Simulation summary

VRuO4 (space group Cmmm, no. 65), using the RuNbO4 cell parameters by PBEsol (remark: doubtful: the run may have ended in a false, metastable or unconverged electronic or spin state) → density of electronic states g(E) within roughly 0.2 eV on either side of the Fermi level 0.972 states/eV per atom, maximum local spin moment 0.000 μB
2H delafossite AlAgO2, under 8 GPa pressure by HSE06 → calculated energy band gap 3.01 eV; vs measured: AlAgO2 (Pna21): optical gap = 2.95 eV (at an unstated temperature, on a powder)
TaWTe4 (space group P-3m1, no. 164) by rVV10 → c33 50.27 GPa, c44 13.53 GPa
InNbO4 (space group P2/c) by PBEsol → cell volume per atom 12.1 A^3/atom; vs measured: volume = 11.96 Å³/atom (diffraction)
SnSi2 (space group P3m1, no. 156), ε_biax = -2.4% in the (0001) plane by CHGNet 0.3.0 (machine-learned potential) (remark: doubtful: it relaxed to a cell whose proportions differ from the given one's by over 8%) → E_strained − E_unstrained 6.402 meV per atom, mean in-plane stress σ∥ (positive = tensile) -1.559 GPa
GaIn4P4As (space group Cm, no. 8), (001)-plane biaxial strain: +2%, cell clamped out of plane by PBE (remark: doubtful: the gap is so narrow that the bands may be inverted) → CBM effective mass 0.03 m₀
HgCdO2 (space group P4/mmm, no. 123), ε_biax = +2.4% in the (001) plane by MACE-MPA-0 (machine-learned potential) → E_strained − E_unstrained 4.094 meV per atom, mean in-plane stress σ∥ (positive = tensile) 1.878 GPa
Ga4Sb3P (space group P-43m, no. 215) by r2SCAN → theoretical density 5.283 g/cc, ⟨dNN⟩ 2.512 Å, a-axis length 5.965 Å, Ga-site bond length averaged over the 4 nearest neighbours 2.585 Å
ZnMg6S7 (space group I-4m2, no. 119) by LDA → CBM effective mass 0.24 m₀
laffittite (HgAgAsS3), ε_biax = -1% in the (001) plane by PBE+D3 → harmonic average of the effective mass of holes over crystal directions 1.090 m₀
Al2Y3InN6 (space group P3m1, no. 156) by PET-OMAD-S (machine-learned potential) → Voigt–Reuss–Hill shear modulus 33.84 GPa, Young's modulus (Voigt–Reuss–Hill average) 93.42 GPa, c11 191.2 GPa, c12 95.96 GPa, c13 86.06 GPa, c33 258.5 GPa
MgKSb (space group P4/nmm, no. 129), ε_biax = -4.5% in the (001) plane by PW91 (remark: doubtful) → harmonic average of the effective mass of holes over crystal directions 0.468 m₀
NiZrGeSi (space group Pmn2_1, no. 31) by PET-OMat-S (machine-learned potential) → lowest optical phonon frequency at Γ (imaginary shown as negative) 72.39 cm-1
KNaCl2 (space group P-3m1) by PBE → harmonic average of the effective mass of holes over crystal directions 1.528 m₀
ZnEuGe (space group Immm, no. 71) by PBEsol → cell volume per atom 21.4 A^3/atom
sphalerite-type CdTe, uniaxial strain ε = +1.2% along [001] by rSCAN → cell volume per atom 35.4 A^3/atom; vs measured: unstrained CdTe (F-43m): volume = 34.01 Å³/atom (diffraction)
Pt5CoPdMn (space group Pmm2, no. 25) by PBE → density of electronic states g(E) within roughly 0.2 eV on either side of the Fermi level 1.187 states/eV per atom, spin polarization ratio near the Fermi energy -6.15 %, maximum local spin moment 3.477 μB
Zr3HfO8 (space group P-4m2, no. 115) by PBE → calculated energy band gap 4.06 eV
ZrWNbC3 (space group P3m1) by revPBE → density of electronic states g(E) within roughly 0.2 eV on either side of the Fermi level 0.358 states/eV per atom
rock-salt ScSb (space group Fm-3m) by PBE → cell volume per atom 25.4 A^3/atom; vs measured: volume = 25.14 Å³/atom (diffraction)
ZrSiO4 (space group Pmc2_1, no. 26) by PBE → cell volume per atom 17.6 A^3/atom; vs measured: ZrSiO4 (I41/amd): volume = 10.95 Å³/atom (diffraction)
GaIn3P4 (space group P-43m, no. 215), ε_biax = -2.4% in the (111) plane by PBE → calculated energy band gap 0.70 eV; vs measured: In0.75Ga0.25P (P63mc): band gap = 1.6 eV (nanostructure, 10 K, photoluminescence assigned to band-to-band emission)
alpha-VNaO2, (001)-plane biaxial strain: +3%, cell clamped out of plane by PBE (remark: not the ground state) → maximum local spin moment 1.536 μB; vs measured: unstrained VNaO2 (C2/m): ordered moment = 0.98 μB (powder, for V)
Zr3HfSe8 (space group P-42m, no. 111) by HSE06@PBE → calculated Eg^dir 1.521 eV